Compound; Space group; System; measured; Theory; Remark; Result
RbClO3 (rubidium chlorate); P213, #198; -; RbClO3 (R3m): formation enthalpy = -392.3 kJ/mol (298 K); GGA-PBE; -; enthalpy of formation -0.72 eV atom⁻¹
KLaNiO3; P4/mmm, #123; -; -; r2SCAN+U; the magnetic order is undecided; "maximum local magnetic moment 1.20 μB; magnetization 0.00 T; absolute spin polarisation at the Fermi level 100 %; energy of the lowest non-ferromagnetic order relative to the ferromagnetic state -2 meV per magnetic atom"
CsRaBiThO6; P4/nmm; -; -; r2SCAN meta-GGA; -; atomic volume 17.3 Å³ per atom
SnGeS3; P21/c, #14; -; volume = 24.47 Å³/atom (diffraction); r2SCAN+rVV10; -; atomic volume 24.5 Å³ per atom
Tc2FeAl; Fm-3m; -; -; GGA-PBE; -; net magnetic moment μ 0.00 μB per atom
chalcopyrite BeSiP2; -; -; -; r2SCAN+rVV10; -; calculated lowest direct bandgap 1.40 eV
Ba3SrCuO5; Imm2, #44; -; -; r2SCAN meta-GGA; -; atomic volume 18.0 Å³ per atom
Co3F8; Cmmm, #65; -; -; spin-polarised G0W0 from HSE06; -; E(lowest unoccupied d) − E_CBM (G₀W₀/HSE06) 0.00 eV
CsLaHgS3; Cmcm, #63; -; -; r2SCAN+rVV10; -; calculated lowest direct bandgap 2.32 eV
LiCuS; F-43m, #216; -; -; GGA-PBE; -; incompressibility 67 GPa
VMn2Si6; C222, #21; -; -; r2SCAN meta-GGA; -; "maximum local magnetic moment 1.18 μB; magnetization 0.00 T; absolute spin polarisation at the Fermi level 0.0 %; energy of the lowest non-ferromagnetic order relative to the ferromagnetic state -19 meV per magnetic atom"
RbCuO; I4/mmm, #139; -; -; r2SCAN+rVV10; -; enthalpy of formation -1.07 eV atom⁻¹
Th3P4-type trititanium tetranitride; I-43d, #220; -; -; r2SCAN meta-GGA; -; "mass per unit volume 5.18 g/cm3; cohesive energy 6.22 eV atom⁻¹"
NaI·2H2O; P-1, #2; -; density = 2.448 g/cm³ (given as specific gravity); r2SCAN+rVV10; -; "mass per unit volume 2.61 g/cm3; decomposition energy (negative if stable) -6 meV/atom; cohesive energy 3.38 eV atom⁻¹"
Ce2Co5P3; P4mm; -; -; r2SCAN meta-GGA; -; "mass per unit volume 7.67 g/cm3; cohesive energy 4.95 eV atom⁻¹; total density of states (TDOS) at EF 0.707 per eV per atom"
Y2WO6 (yttrium oxytungstate); C2/m, #12; -; -; r2SCAN meta-GGA; -; "shear modulus 40.4 GPa; elastic modulus 109 GPa"
LiBe3AlO5; P63mc, #186; -; -; HSE06 hybrid DFT; -; calculated Eg 9.15 eV
Mn2F7; P-1, #2; -; -; r2SCAN+rVV10; -; atomic volume 11.7 Å³ per atom
LaCo3B2; P6/mmm, #191; non-spin-polarized; -; r2SCAN meta-GGA; -; "mass per unit volume 8.28 g/cm3; cohesive energy 5.32 eV atom⁻¹; total density of states (TDOS) at EF 0.66 per eV per atom"
SrGe(BO3)2; Pa-3; no spin; -; r2SCAN meta-GGA; -; atomic volume 10.1 Å³ per atom
NaLi2BeAlS4; P21, #4; non-spin-polarized; -; r2SCANh; -; atomic volume 19.3 Å³ per atom
LiFe4P; I422, #97; -; -; r2SCAN meta-GGA; -; net magnetic moment μ 1.68 μB per atom
CaCo(TeO3)2; P21/c, #14; -; -; PBE+U; -; net magnetic moment μ 0.00 μB per atom
norbergite (Mg3SiO4F2); -; -; -; DD-r2SCANH; -; offset of the lowest direct gap above the band gap computed with DD-r²SCANH 0.00 eV